r2SCAN gives Li3Pt (space group P63/mmc) a net moment of 0.00 μB/atom.
r2SCAN gives ThBi3Te (space group P4/nmm) a width of the hyperbolic range of photon energy of 0.00 eV, a chroma C* of 7, a lightness L* of 82, a redness a* of -1, a yellowness b* of 7 and a least plasma energy over polarisations of 1.70 eV.
r2SCAN gives ThGeS (space group I4/mmm) a density of 8.28 g/cm³, a cohesive energy of 5.84 eV/atom and a states at Fermi level of 0.214 per eV per atom. As measured, ThGeS (tetragonal, P4/nmm) has a density of 8.4 g/cm³ (powder, X-ray density).
DD-r2SCANH with spin-orbit coupling predicts that CuPN2 (space group R-3m) has a calculated band gap of 1.48 eV.
PBEsol predicts that Cu6Sb (space group P4/mmm) has a calculated band gap of 0.00 eV.
PBEsol, quasi-harmonic to first order gives Th3P4-type La3Te4 a mean linear thermal expansion at 300 K by PBEsol of 15.2 10⁻⁶/K, a mean linear thermal expansion from 300 to 1000 K by PBEsol of 15.7 10⁻⁶/K, a mean Grüneisen parameter at 300 K by PBEsol of 1.96 and a thermal pressure coefficient at 300 K by PBEsol of 2.63 MPa/K. When La3Te4 (I-43d) is measured, the Grüneisen parameter is 1.76 (295 K, experimental thermodynamic value from Delaire et al. 2009).
r2SCAN predicts that Zr3Nb5Se (space group Cmcm) has a net moment of 0.00 μB/atom.
r2SCAN+rVV10 predicts that RbSrAs (space group P63/mmc) has a net moment of 0.00 μB/atom.
HSE06 predicts that Li12(PO2S2)(PO4)3 (space group Cm) has a calculated band gap of 6.12 eV.
r2SCAN gives Li4Cu3Ti2O9 (space group C2/m) a volume of 9.7 Å³/atom.
HSE06 gives BaAg2S2 (space group P-3m1) a calculated band gap of 2.00 eV.
r2SCAN gives RbSiF5 (space group R32) a volume of 15.7 Å³/atom.
r2SCAN predicts that Hf2MoSi2 (space group P4/mbm) has a calculated band gap of 0.00 eV.
r2SCAN+rVV10 predicts that NdRu2Ir2B4 (space group P42) has an energy of formation of -0.59 eV/atom.
r2SCAN predicts that Zr3Tc3Si2B (space group P-62m) has an energy of formation of -0.81 eV/atom.
HSE06 gives ordered RbIn0.5Al0.5F3 (space group Fm-3m) a calculated band gap of 5.11 eV.